[PET-MAD-S 1.6 (machine-learned potential)] Ge9Si (R3m) (remark: without LO-TO splitting): highest phonon wavenumber at q = 0 (without LO–TO splitting) = 387 1/cm
[PET-OMat-S (machine-learned potential)] Hf2Ti2CrC5 (R-3m) (remark: without LO-TO splitting): highest phonon wavenumber at q = 0 (without LO–TO splitting) = 671 1/cm
[r²SCAN] indium monoselenide, 2D sheet (remark: without LO-TO splitting): highest phonon wavenumber at q = 0 (without LO–TO splitting) = 228 1/cm
[MACE-MPA-0 (machine-learned potential)] PdCuSn8 (C222) (remark: without LO-TO splitting): highest phonon wavenumber at q = 0 (without LO–TO splitting) = 140 1/cm
[MACE-MPA-0 (machine-learned potential)] Ru2CuP2I2 (F-43m) (remark: without LO-TO splitting): highest phonon wavenumber at q = 0 (without LO–TO splitting) = 327 1/cm
[SevenNet-l3i5 (machine-learned potential)] Ba2SrTi3O9 (barium strontium titanium oxide) (Cmmm) (remark: without LO-TO splitting): highest phonon wavenumber at q = 0 (without LO–TO splitting) = 704 1/cm
[PET-OMat-S+D3(BJ) (machine-learned potential)] sphalerite-type cadmium telluride (remark: without LO-TO splitting): highest phonon wavenumber at q = 0 (without LO–TO splitting) = 139 1/cm [experiment: highest zone-centre phonon = 141 cm⁻¹ (Raman scattering)]
[r²SCAN] SnSi7 (tin silicide) (P-43m), +0.5% strain applied along the [110] axis (remark: without LO-TO splitting): highest phonon wavenumber at q = 0 (without LO–TO splitting) = 487 1/cm
[MACE-MPA-0 (machine-learned potential)] HfSSe, 2D sheet, under an in-plane biaxial strain of +0.8% (remark: without LO-TO splitting): highest phonon wavenumber at q = 0 (without LO–TO splitting) = 286 1/cm
[PET-MAD-S 1.6 (machine-learned potential)] SnCsI2Br perovskite (P4/mmm) (remark: without LO-TO splitting): highest phonon wavenumber at q = 0 (without LO–TO splitting) = 56 1/cm
[r²SCAN] intermetallic MoAl (Cmmm), +1.5% strain applied along the [100] axis (remark: without LO-TO splitting): highest phonon wavenumber at q = 0 (without LO–TO splitting) = 364 1/cm
[GGA-PBE] fluorite hafnium oxide (remark: without LO-TO splitting): highest phonon wavenumber at q = 0 (without LO–TO splitting) = 568 1/cm [experiment: HfO2 (monoclinic, P21/c): highest zone-centre phonon = 774 cm⁻¹ (highest Raman-active mode, Raman spectroscopy)]